potassium zinc fluoride fluoroperovskite, -2.4% uniaxial strain along [001] by GGA-PBE => volume per atom 13.9 Å3/atom; vs measured: unstrained KZnF3 (Pm-3m): volume = 13.29 Å³/atom (diffraction)
LaScS₃ in Pnma, #62 by GGA-PBEsol => distance from lanthanum to the furthest atom in its first coordination sphere 3.300 angstrom
Pb₃ZrTi₂O₉ in Cmmm, #65 by GGA-PBE => calculated energy band gap 2.10 eV
TiWCo4 in Pmma by PET-OMat-S (machine-learned potential) => volume per atom 12.1 Å3/atom
VNb₂TaO₈ in P2/m, #10, -2% uniaxial strain along [100] by GGA-PBE => a 4.746 angstrom, length of lattice vector b 2.974 angstrom, cell length c 9.816 angstrom, ρ 6.541 g/cm³, mean distance to the closest neighbouring atom 1.974 angstrom, shortest V–neighbor distance in the first coordination shell 1.973 angstrom
lithium lanthanum tungstate (LiLaW₂O₈) in I4̄, #82 by HSE06@PBE => calculated energy band gap 5.91 eV
Ga₆AlN₇ in C2/m, #12, +1% biaxial strain in the (100) plane, other dimensions held by GGA-PBE => mean distance to the closest neighbouring atom 2.106 angstrom, shortest Ga–neighbor distance in the first coordination shell 2.115 angstrom, distance from gallium to the furthest atom in its first coordination sphere 2.185 angstrom
half-Heusler TiFeSb by AM05 => formation enthalpy -0.33 eV/atom
Sc₄InAl₂GaN₈ in P2/m, #10 by PET-MAD-S 1.6+D3(BJ) (machine-learned potential) => volume per atom 10.4 Å3/atom
GeSiN₂O in Cc, #9, +1.5% biaxial strain in the (001) plane by GGA-PBE => direction-averaged hole mass m_h (harmonic mean) 3.323 mₑ, mean in-plane stress σ_∥ (positive = tensile) 3.813 GPa
lead titanate (PbTiO₃) in R3m, #160 by GGA-PBE (remark: without LO-TO splitting) => ω_max(Γ) 568 cm^-1; vs measured: PbTiO3 (tetragonal perovskite, P4mm): highest zone-centre phonon = 626.8 cm⁻¹ (ceramic, 300 K, unpolarised Raman)
SnZnO₂ in P4mm, #99 by PBE+D3(BJ) (remark: doubtful) => direction-averaged hole mass m_h (harmonic mean) 1.013 mₑ
cubic tantalum carbide, -2% uniaxial strain along [111] by LAK => DOS within ~0.2 eV of E_F 0.285 states/eV per atom, mean carrier speed at the Fermi energy 10.43 10⁵ m/s
MgSnH₃ in Cmcm, #63, on the lattice of MgTiH3 by PW91 => DOS within ~0.2 eV of E_F 0.216 states/eV per atom
Pt3ZnO4 in Pm-3n by r2SCAN meta-GGA => calculated energy band gap 0.00 eV
ordered RuP₀.₅As₀.₅ in Pmc2₁, #26 by GGA-PBE => volume per atom 14.7 Å3/atom